Within r2SCAN, Ba3Cd (Cmcm) is found to have a volume of 53 Å³/atom. Within PBEsol with the coupling to phonons, with spin-orbit coupling, Ca₂GaHg (Fm-3m, No. 225) is found to have a linear specific heat coefficient including spin-orbit effects of 7.39 mJ/(mol K²). BaHgSiTe4 (I-4) was studied in r2SCAN+rVV10, where its volume equals 35 Å³/atom. Within r2SCAN, CaO₄Rh₂ (Pnma, No. 62) is found to have a volume of 11 Å³/atom. In the lab, CaO4Rh2 (Pnma) shows a volume of 10.48 Å³/atom (diffraction). AlIn₅Sr₂ (P4/mmm, No. 123) was studied in r2SCAN, where its flat-surface absorptance averaged over the solar spectrum equals 18 %, its Q_LSP (−ε′/ε″) at 532 nm equals 2.00, its reflectance at 532 nm equals 82 %, its daylight transmittance at a film thickness of 10 nm equals 25 % and its difference in reflectivity between polarization directions at a wavelength of 532 nm equals 0 points. Within GW (G0W0 from r2SCAN), KMgP (P4/nmm, No. 129) is found to have a computed band gap E_g of 3.0 eV. Within the Bethe-Salpeter equation (on r2SCAN's bands), Ge₂O₈SiTi (C2, No. 5) (gap: G0W0) is found to have a BSE binding energy of the lowest singlet exciton of 2.352 eV, an energy separation from S_1 to the first bright excitonic state of 469 meV, an E(first non-dark singlet) − E(S_1) of 214 meV, a total oscillator strength per unit volume of the lowest-energy bright exciton of 0.18 per nm³, a lowest bright exciton oscillator strength for optimally polarised light of 0.6 per nm³ and an exciton singlet–triplet splitting of 97.7 meV. lithium metaphosphate (Cc, No. 9) was studied in r2SCAN+rVV10, where its net spin moment equals 0.0 Bohr magnetons per atom. Ac₃AlO₆ (Cmc2₁, No. 36) was studied in r2SCAN, where its computed E_g (direct) equals 4.24 eV. Within r2SCAN, KOsO3N (Cc) is found to have a computed band gap E_g of 2.9 eV. Cl₂SeZn₂ (I-4m2, No. 119) was studied in r2SCAN+rVV10, where its formation enthalpy equals -1.2 eV/atom. YRu2Si2 (I4/mmm) was studied in r2SCAN, where its highest zone-centre vibrational wavenumber excluding the longitudinal-optical (LO) shift equals 400 1/cm, its lowest optical phonon frequency equals 140 1/cm and its r.m.s. frequency √⟨ω²⟩ of the vibrational modes equals 268 1/cm.